Calculated properties

revPBE gives TiTa [Cmmm, No. 65] (-0.8% [100] uniaxial strain) a Fermi-level density of states of 1.848 states/eV per atom, a ⟨v_F⟩ of 3.463 10⁵ m/s, an energy difference ΔE with respect to the unstrained lattice of 0.223 meV/atom and a σ (uniaxial, tension positive) of -0.568 GPa.
DFT (PBE) predicts that Ba2ZrTiO6 [Pmm2, No. 25] ((001) in-plane biaxial strain of -0.75%) has a distance from oxygen to the furthest atom in its first coordination sphere of 2.165 Å and an out-of-plane strain ε_⊥ for the (001) orientation of 0.664 %.
SevenNet-0 (machine-learned potential) gives Sn3Si [P3m1] (-3% biaxial strain in the (0001) plane, other dimensions held) an energy difference ΔE with respect to the unstrained lattice of 19.05 meV/atom and a ⟨σ_∥⟩ (tension positive) of -3.436 GPa.
HSE06@PBE gives Pb2BiNbO6 [Pmm2, No. 25] (under 4 GPa) a calculated band gap E_g of 2.1 eV.
GFN1-xTB (tight binding) predicts that zinc-blende gallium(III) nitride [F-43m, No. 216] (remark: without LO-TO splitting) has a highest-frequency Γ mode without LO–TO splitting of 409 cm-1. Experimentally, it has a highest zone-centre phonon of 552 cm⁻¹.
MACE-MPA-0 (machine-learned potential) gives PtPdCo2Si4 [Pm] (-3% uniaxial strain along [010], other dimensions held) an energy difference ΔE with respect to the unstrained lattice of 8.512 meV/atom and a σ (uniaxial, tension positive) of -7.098 GPa.
SevenNet-l3i5 (machine-learned potential) predicts that Mg4Cu3O7 [R-3m, No. 166] (remark: without LO-TO splitting) has a highest-frequency Γ mode without LO–TO splitting of 600 cm-1.
PET-MAD-S 1.6+D3(BJ) (machine-learned potential) predicts that Cs2Au2I3Cl3 [Fmm2, No. 42] has an average volume per atom of 35 Å³/atom.